Computed values

With revPBE0, we obtain for CuAuCdSiTe4 in I-4 an atomic volume of 30 Å³/atom. With r²SCAN, we obtain for Zr2W2C3 in Imm2 an atomic volume of 13 Å³/atom. With r2SCAN+SOC, we obtain for HfZr3Nb4N4 in I4mm an atomic volume of 14 Å³/atom. Calculations on V10CrMo in C2/m with GGA-PBEsol (remark: doubtful: it relaxed to a cell whose proportions differ from the given one's by over 8%) yield an atomic volume of 13 Å³/atom. With HSE, we obtain for CoCN2 in P6_3/mmc an atomic volume of 9 Å³/atom. Calculations on InSn in P4/mmm (at a pressure of 1 GPa) with r²SCAN yield an atomic volume of 26 Å³/atom. Calculations on Co2N in Pnnm with HISS (remark: doubtful: it relaxed to a cell whose proportions differ from the given one's by over 8%) yield an atomic volume of 9 Å³/atom. Experimentally, Co2N (Pnnm) has a volume of 9.52 Å³/atom (diffraction). Calculations on Al4AsSbBi2 in P2/m with HSE yield an atomic volume of 23 Å³/atom. With vdW-DF2, we obtain for Pt8Pd2ZnHg in I4/mmm an atomic volume of 18 Å³/atom. Calculations on Cu2CdSiSeTe3 in Cm with HISS yield an atomic volume of 27 Å³/atom. With AM05, we obtain for diamond (C) (ε_[110] = -1.5%, uniaxial) an atomic volume of 6 Å³/atom. When unstrained C (Fd-3m) is measured, the volume is 5.67 Å³/atom (323 K, diffraction). Calculations on RbKNa2S2 in P4mm with r²SCAN yield an atomic volume of 27 Å³/atom. Calculations on CaSn2Sb in P4/mmm (-4.5% equibiaxial strain in (001)) with r²SCAN yield an atomic volume of 27 Å³/atom. Calculations on InGa2AsSb2 in P3m1 (-2.4% equibiaxial strain in (0001)) with SevenNet-0 (machine-learned potential) yield an atomic volume of 29 Å³/atom. Calculations on Ga5AlN2P4 in P3m1 with PET-OMat-S (machine-learned potential) yield an atomic volume of 18 Å³/atom. With r²SCAN, we obtain for Co3Ni in Pm-3m an atomic volume of 11 Å³/atom. Calculations on Rb4HCl2Br in P2/m with HSE yield an atomic volume of 37 Å³/atom. With BEEF-vdW, we obtain for W2NbRu2Cu in P4mm an atomic volume of 15 Å³/atom. Calculations on Hg4ZnSe2Te3 in R3m with PET-OMat-S (machine-learned potential) yield an atomic volume of 33 Å³/atom. With HSE, we obtain for B2 NiMn in Pm-3m (ε_[110] = +0.8%, uniaxial) an atomic volume of 13 Å³/atom. Experimentally, unstrained NiMn (Pm-3m) has a volume of 13.23 Å³/atom (diffraction). With mBEEF, we obtain for cubic Laves phase TaCo2 an atomic volume of 13 Å³/atom. When TaCo2 (Fd-3m) is measured, the volume is 12.59 Å³/atom (diffraction). With r²SCAN, we obtain for In5Ga2Sb7 in I-4m2 an atomic volume of 33 Å³/atom. Calculations on Ge2STe in Cm (+1% equibiaxial strain in (001)) with LDA yield an atomic volume of 23 Å³/atom. With MS1, we obtain for Ba2MgS2Cl2 in I4/mmm an atomic volume of 28 Å³/atom.